First-principles data

LaNiGa intermetallic [P$\bar{6}$m2] by PBEsol → average DOS within approximately ±0.2 eV of the Fermi level 0.820 states/eV per atom, average v$_F$ 4.040 10⁵ m/s
Zr$_5$Zn intermetallic [P$\bar{6}$2m] by MACE-MPA-0 (machine-learned potential) → bulk elastic modulus 93 GPa
IrPt$_2$ intermetallic [P$\bar{3}$m1] by r2SCAN → lowest optical-branch frequency at the BZ center (negative for an imaginary mode) 80.52 cm⁻¹, ρ$_{ph}$(300 K) in the ab plane 10.72 μΩ-cm, phonon contribution to the c-axis resistivity at 300 K 11.59 μΩ-cm, λ$_{ep}$ 0.541, electron mean free path at 300 K 4.777 nm
NbOsBi intermetallic [F$\bar{4}$3m] by PBEsol → cell volume per atom 21 A^3/atom
InGaAl₄N₅As [Cm] by PBEsol → enthalpy of formation -0.8 eV atom⁻¹
NiIn$_2$ intermetallic [Fm$\bar{3}$m], under biaxial strain of +2% in the (001) plane by PBEsol → average DOS within approximately ±0.2 eV of the Fermi level 0.452 states/eV per atom, average v$_F$ 9.475 10⁵ m/s, strain energy 7.936 meV per atom, half-trace of the in-plane stress tensor (compression negative) 3.131 GPa
hafnium niobium silicide (HfNb$_2$Si$_6$) [C222] by HSE06 → calculated energy band gap 0.0 eV
MgYAuGa [F-43m], +2% uniaxial strain along [110], other dimensions held by r2SCAN → mean nearest-neighbour (NN) spacing 2.971 Å, shortest Y nearest-neighbour distance 2.987 Å, longest Y bond length in the first coordination shell 3.010 Å
PtCuGa4 [P4/mmm] by SOGGA → enthalpy of formation -0.3 eV atom⁻¹
aluminum oxide [C2/m] by PBEsol → cell volume per atom 9 A^3/atom; vs experiment: Al2O3 (R-3c): volume 8.49 Å³/atom (diffraction)
Be$_2$CdSe$_2$Te [Cmc2$_1$] by r2SCAN → D$_{calc}$ 5.207 g/cm3, mean nearest-neighbour (NN) spacing 2.354 Å, length of lattice vector a 12.16 Å, cell parameter along the b axis 6.820 Å, c lattice constant 6.397 Å, Be-site bond length averaged over the 4 nearest neighbours 2.309 Å
SbAsS2F2 [Pmn21] by rVV10 → enthalpy of formation -1.1 eV atom⁻¹
CdZn$_3$Se$_3$Te [R3m], in the unit cell of MgZn$_3$Se$_3$Te by PBEsol (remark: without LO-TO splitting) → ω$_{max}$(Γ) 237 cm⁻¹
Cu$_2$ZnSnSe$_3$Te [Cm] by r2SCAN → enthalpy of formation -0.4 eV atom⁻¹
wurtzite beryllium telluride by mTASK → calculated minimum direct band gap 4.189 eV; vs experiment: BeTe (F-43m): smallest direct gap 4.2 eV
Rb4KH5 [R-3m] by PBEsol → cell volume per atom 25 A^3/atom